Simulation summary

NbWMoSe6 (No. 8), at 1 GPa by r2SCAN+D3(BJ) -> cell parameter a 12.71 Å, cell length b 3.352 Å, cell parameter along the c axis 9.986 Å, volumetric mass density 7.662 g/cc, avg. NN distance rNN 2.530 Å, minimum first-shell distance around Mo 2.525 Å
Ba2ZrTaO6 (No. 225) by r²SCAN -> E_form -3.38 eV per atom
LaFeAl2O6 (P4/mmm) by SevenNet-l3i5 (machine-learned potential) (remark: not the ground state; without LO-TO splitting) -> ω_max(Γ) 919 1/cm
Ta2Ag2C (No. 166) by HSE -> calculated E_gap 0.00 eV
Kr (No. 194), +2% uniaxial strain along [1-100] by HSE06+BSE -> EB of the lowest-lying direct exciton 2.033 eV, first bright exciton energy EX 6.601 eV, n(589 nm) with excitonic effects 1.447; vs experimental value: Kr (solid, Fm-3m): exciton binding energy 1.53 eV (depends on the exciton model applied); unstrained Kr (solid, Fm-3m): refractive index 1.346 (at 546.1 nm, solid at the triple point)
Nb8Re (No. 139) by HSE12s -> calculated E_gap 0.00 eV
Ga4Al4Se7S (No. 156) by PET-MAD-S 1.6+D3(BJ) (machine-learned potential) -> E_form -0.77 eV per atom
AlB2-type TiB2 by GGA-PBEsol -> mean atomic volume 8.4 Å³ per atom; vs experimental value: volume 8.55 Å³/atom (diffraction)
Ni2AgSn (No. 40), at 6 GPa by r²SCAN -> mean atomic volume 14.0 Å³ per atom
Hf3ZrCu4 (P4/mmm) by MACE-MPA-0 (machine-learned potential) -> E_form -0.11 eV per atom
Mg3SSe2 (No. 156) by DFT-LDA -> conduction-band effective mass 0.20 m0
orthorhombic perovskite KNbO3 by CHGNet 0.3.0 (machine-learned potential) -> mean atomic volume 13.7 Å³ per atom; vs experimental value: volume 12.94 Å³/atom (diffraction)
ScBiO4 (No. 65), +0.5% biaxial strain in the (010) plane by r²SCAN -> mean atomic volume 13.1 Å³ per atom
C18H8N4Se2 (No. 12), at 1 GPa by HSE06+D3(BJ) -> mean atomic volume 9.9 Å³ per atom
C5FeSe5 (No. 15), +2% biaxial strain in the (100) plane by rVV10 -> conduction-band effective mass 3.80 m0
K3AlF6 (Fm-3m) by r²SCAN -> mean atomic volume 15.6 Å³ per atom
SrCaPd2CuGe3 (No. 1) by GGA-PBEsol -> mean atomic volume 19.6 Å³ per atom
ZrTa2SiC4 (No. 160) by PET-OMat-S (machine-learned potential) -> E_form -0.31 eV per atom
GdAu6Si2 (No. 123) by HSE (remark: doubtful) -> D(E) averaged from about 0.2 eV below to about 0.2 eV above EF 0.277 states/eV per atom
Ti4SiC3 MAX phase by r²SCAN -> mean atomic volume 11.6 Å³ per atom
BaAuRhP2 (I-4m2) by GGA-PBEsol (remark: without LO-TO splitting) -> ω_max(Γ) 289 1/cm
CuAgCrO4 (No. 82) by HSE -> mean atomic volume 15.5 Å³ per atom
Ti2TaAl (No. 123) by EAM (force field) (remark: doubtful: it relaxed to a cell whose proportions differ from the given one's by over 8%) -> modulus of rigidity (Hill average) 30.99 GPa, modulus of elasticity (Hill average) 84.00 GPa, c11 109.3 GPa, c12 84.18 GPa, c13 93.10 GPa, c33 116.7 GPa
Hf2ZrTiO8 (No. 111) by r2SCANh -> calculated E_gap 4.81 eV